Task: estimate the DFT-PBEsol result for Heusler FeCo$_{2}$Ge in Fm$\bar{3}$m, cubic.
Answer: ΔH$_{f}$ -0.19 eV/atom
As measured, it has a formation enthalpy of -46.39 kJ/mol (powder, 298 K, high-temperature direct synthesis calorimetry).

Task: estimate the PBE+D3(BJ) result for tetragonal BiOCl in P4/nmm.
Answer: ΔH$_{f}$ -1.39 eV/atom
In experiments on it, the formation enthalpy is -365.3 kJ/mol (E0_1 type, 298 K).

Q: What does DFT-PBEsol give for a 2D form of PdNb$_{2}$SeS$_{5}$?
A: The ΔH$_{f}$ is -0.89 eV/atom.

Q: What does PBE+D3(BJ) give for CuO in P4$_{2}$/mmc, tetragonal (remark: doubtful: it includes the strain energy of another functional's geometry)?
A: The ΔH$_{f}$ is -0.56 eV/atom.
In the lab, CuO (C2/c) shows a formation enthalpy of -157 kJ/mol (298 K).

Task: estimate the PET-OMAD-S (machine-learned potential) result for beta-Pt$_{2}$Si.
Answer: ΔH$_{f}$ -0.67 eV/atom
Measurements on Pt2Si (I4/mmm) find a formation enthalpy of -213.4 kJ/mol.

Q: What does PW91 give for CaSr$_{3}$ in Pm$\bar{3}$m, cubic?
A: The ΔH$_{f}$ is 0.01 eV/atom.

Task: estimate the SevenNet-l3i5 (machine-learned potential) result for Pb$_{8}$SnSiGe$_{2}$ in I4/mmm, tetragonal.
Answer: ΔH$_{f}$ 0.17 eV/atom

Task: estimate the DFT-PBE result for NaLiTa$_{2}$O$_{6}$ in R3, rhombohedral.
Answer: ΔH$_{f}$ -2.68 eV/atom

Task: estimate the MACE-MPA-0 (machine-learned potential) result for CoAgCuPd in P3m1.
Answer: ΔH$_{f}$ 0.25 eV/atom

Q: What does DFT-PBEsol give for In$_{2}$Ga$_{2}$PSb$_{3}$ in R3m, rhombohedral?
A: The ΔH$_{f}$ is -0.11 eV/atom.

Task: estimate the vdW-DF2 result for FeNi$_{6}$In in P4/mmm, tetragonal (remark: doubtful: it includes the strain energy of another functional's geometry).
Answer: ΔH$_{f}$ 0.11 eV/atom

Q: What does DFT-PBEsol give for Pt2SSeTe2 in P3m1, No. 156?
A: The ΔH$_{f}$ is -0.39 eV/atom.

Task: estimate the SevenNet-0 (machine-learned potential) result for Sc2InAl3Mg3O12 in Cm.
Answer: ΔH$_{f}$ -2.89 eV/atom

Q: What does PBE+D3(BJ) give for Bi$_{2}$O$_{2}$Se in I4/mmm, tetragonal (remark: doubtful: it includes the strain energy of another functional's geometry)?
A: The ΔH$_{f}$ is -1.03 eV/atom.
Experiment gives it a formation enthalpy of -438 kJ/mol (give or take 0.035, at 298 K, from decomposition pressures).

Q: What does PET-OMat-S (machine-learned potential) give for Co$_{2}$NiPt$_{2}$CuAl$_{6}$ in Pmm2, orthorhombic?
A: The ΔH$_{f}$ is -0.66 eV/atom.

Task: estimate the DFT (LDA) result for Ta$_{2}$NbSi$_{6}$ in C222, orthorhombic (remark: doubtful: it includes the strain energy of another functional's geometry).
Answer: ΔH$_{f}$ -0.60 eV/atom

Q: What does WC give for Pt$_{2}$GeSi in Pmc2$_{1}$, orthorhombic (remark: doubtful: it includes the strain energy of another functional's geometry)?
A: The ΔH$_{f}$ is -0.60 eV/atom.

Task: estimate the DFT-PBEsol result for TaNb5N6 in P-62m.
Answer: ΔH$_{f}$ -1.35 eV/atom

Q: What does SevenNet-0 (machine-learned potential) give for CoNiSi$_{4}$ in P4/mmm, tetragonal?
A: The ΔH$_{f}$ is -0.44 eV/atom.

Q: What does SCAN give for TiN (remark: doubtful: it includes the strain energy of another functional's geometry)?
A: The ΔH$_{f}$ is -1.93 eV/atom.
In experiments on it, the formation enthalpy is -338.1 kJ/mol, or -1.752 eV/atom (cubic, 298 K).

Q: What does DFT (LDA) give for WHfSe$_{4}$ in Cm, monoclinic (remark: doubtful: it includes the strain energy of another functional's geometry)?
A: The ΔH$_{f}$ is -0.79 eV/atom.

Q: What does PET-OMAD-S (machine-learned potential) give for Li2Ga2Se3S in Cm?
A: The ΔH$_{f}$ is -0.79 eV/atom.

Q: What does DFT-PBEsol give for Pd6SiGe2 in P-6?
A: The ΔH$_{f}$ is -0.64 eV/atom.

Q: What does MACE-MPA-0+D3(BJ) (machine-learned potential) give for Mg2TiSnO6 in R3?
A: The ΔH$_{f}$ is -2.73 eV/atom.